Formula, Symmetry, Case, experimental value, Method, Remark, Result
VNb2W3, P4/mmm, -, -, LDA, -, density of states N(E) averaged over approximately EF ± 0.2 eV 0.721 states/eV per atom
Zn2HgO3, "R-3m, No. 166", -, -, LDA, doubtful: it includes the strain energy of another functional's geometry, formation enthalpy -1.25 eV per atom
HP-LaPdSn, -, "uniaxially strained by +4.5% along [11-20], zero transverse strain", -, PBEsol, -, density of states N(E) averaged over approximately EF ± 0.2 eV 0.302 states/eV per atom; strain energy per atom 18.48 meV/atom; uniaxial stress (tension positive) 5.416 GPa
K2LaYO4, "P2/m, No. 10", -, -, SevenNet-0 (machine-learned potential), -, volume per atom 17.7 Å³/atom
RbTaOI2Br2, "C2, No. 5", -, -, SevenNet-l3i5+D3(BJ) (machine-learned potential), -, volume per atom 30.8 Å³/atom
tetragonal zircon bismuth vanadate, -, (001)-plane biaxial strain: +2.25%, -, PET-OMAD-S (machine-learned potential), -, strain energy per atom 7.627 meV/atom; average of the two in-plane principal stresses (tension taken as positive) 3.585 GPa
ZnLuNO, "Pmma, No. 51", -, -, r2SCAN, -, formation enthalpy -1.85 eV per atom
Ba2Zn4Al2SiGe, "Amm2, No. 38", uniaxially strained by -0.75% along [001], -, LDA, -, density of states N(E) averaged over approximately EF ± 0.2 eV 0.372 states/eV per atom; strain energy per atom 0.201 meV/atom; uniaxial stress (tension positive) -0.500 GPa
Hf2Ge, I4/mcm, -3% biaxial strain in the (001) plane, -, HSE06, -, volume per atom 18.6 Å³/atom
PdSiGe, "Pmn21, No. 31", -, -, PBEsol, -, density of states N(E) averaged over approximately EF ± 0.2 eV 0.342 states/eV per atom; G_Hill 50.65 GPa; isotropic Young's modulus in the Voigt–Reuss–Hill (VRH) scheme 134.3 GPa; Voigt-Reuss-Hill Poisson ratio ν_VRH 0.326; longitudinal wave speed cL in a polycrystal 5.298 km/s; transverse elastic wave velocity in the polycrystal 2.692 km/s
CsRbZnTe, "F-43m, No. 216", -, -, PBEsol, -, bulk modulus B0 14 GPa
Mo3TiC4, Cmmm, -, -, HSE06, -, density of states N(E) averaged over approximately EF ± 0.2 eV 0.407 states/eV per atom
BaIn2O4, "Fd-3m, No. 227", under an applied pressure of 3 GPa, -, r2SCAN, without LO-TO splitting, highest phonon wavenumber at q = 0 (without LO–TO splitting) 614 1/cm
Sc2AuIn, "P4/mmm, No. 123", under an applied pressure of 2 GPa, -, LDA, -, volume per atom 19.2 Å³/atom
In2AlGaSe4, "P1, No. 1", -, -, PBEsol, -, harmonic average of the effective mass of holes over crystal directions 0.301 m0; G_Hill 10.88 GPa; isotropic Young's modulus in the Voigt–Reuss–Hill (VRH) scheme 28.10 GPa; highest zone-center phonon frequency of the computed cell 371.5 1/cm; energy relative to the composition-weighted average of InAlSe2 and InGaSe2 in their P-1 forms 1.068 meV/atom; Voigt-Reuss-Hill Poisson ratio ν_VRH 0.291
Ti4Al3, "P6/mmm, No. 191", "+4.5% shear, axes [1-100] and [0001]", -, HSE06, without LO-TO splitting, highest phonon wavenumber at q = 0 (without LO–TO splitting) 501 1/cm
W2Mo3, "I4/mmm, No. 139", -, -, r2SCAN, -, calculated energy band gap 0.00 eV
AlSiS3, C2/m, -, -, HSE06+D3(BJ), -, volume per atom 19.3 Å³/atom
Lu2Pb2O7, "Fd-3m, No. 227", -, -, PBEsol, without LO-TO splitting, highest phonon wavenumber at q = 0 (without LO–TO splitting) 638 1/cm
YCuAu2, "I4/mmm, No. 139", -, -, HSE06, -, density of states N(E) averaged over approximately EF ± 0.2 eV 0.440 states/eV per atom; mean carrier speed at the Fermi energy 8.257 10⁵ m/s
ReRh2, "Cmcm, No. 63", -, -, r2SCAN, without LO-TO splitting, highest phonon wavenumber at q = 0 (without LO–TO splitting) 259 1/cm
Ti4C2AsP, "P-6m2, No. 187", lattice parameters set to Ti4C2SbP values, -, HISS, -, calculated energy band gap 0.00 eV
RbYLuF7, "Amm2, No. 38", -, -, r2SCAN+D3(BJ), -, volume per atom 16.6 Å³/atom
Ir2RhCu, I-4m2, -, -, PBEsol, -, wavenumber of the lowest-lying optical phonon at the Brillouin zone centre (negative if imaginary) 141.7 1/cm; phonon contribution to the basal-plane electrical resistivity at 300 K 9.256 micro-ohm cm; c-axis resistivity due to electron-phonon scattering at 300 K 28.70 micro-ohm cm; electron-phonon coupling constant λ 0.358; electronic mean free path at T = 300 K 6.072 nm
La4Au3Zn, P4/mmm, at 8 GPa, -, HSE06, -, calculated energy band gap 0.00 eV
1T-vanadium diselenide, -, (0001)-plane biaxial strain: -0.8%, "unstrained VSe2 (1T trigonal, P-3m1): a = 3.356, c = 6.104 Å (powder X-ray diffraction)", r2SCAN+D3(BJ), -, cell parameter a 3.374 Å; c lattice constant 6.124 Å; crystal density 5.746 g/cm^3; nearest-neighbor distance averaged over all atoms 2.484 Å; d_min(Se–first shell) 2.484 Å; distance from selenium to the furthest atom in its first coordination sphere 2.484 Å
CuGaAl, P4/nmm, -, -, r2SCAN, -, out-of-plane (c-axis) ρλ product 10.03 10⁻¹⁶ Ω m²
WAu5, R32, -, -, EAM (force field), -, G_Hill 29.69 GPa; isotropic Young's modulus in the Voigt–Reuss–Hill (VRH) scheme 84.04 GPa; elastic stiffness c11 207.1 GPa; elastic stiffness c12 153.6 GPa; elastic stiffness c13 130.7 GPa; elastic stiffness c33 241.9 GPa
AsSeI, "P3m1, No. 156", -, -, r2SCAN+D3(BJ), -, wavenumber of the lowest-lying optical phonon at the Brillouin zone centre (negative if imaginary) 73.15 1/cm
Sr2TeBr2, "R-3m, No. 166", uniaxially strained by +2.25% along [0001], -, MACE-MPA-0+D3(BJ) (machine-learned potential), -, volume per atom 37.0 Å³/atom
Zr3Se2, "I4/mmm, No. 139", -, -, LAK, doubtful: it includes the strain energy of another functional's geometry, formation enthalpy -1.11 eV per atom
TaNi2P2, "P-3m1, No. 164", -, -, r2SCAN+rVV10, -, density of states N(E) averaged over approximately EF ± 0.2 eV 0.514 states/eV per atom; directionally averaged bare plasma frequency 5.059 eV; free-carrier plasma energy in the ab plane 4.761 eV; Drude plasma frequency for light polarized along c 5.606 eV; (ρλ)_avg over directions 10.11 10⁻¹⁶ Ω m²; ab-plane ρ × λ 11.18 10⁻¹⁶ Ω m²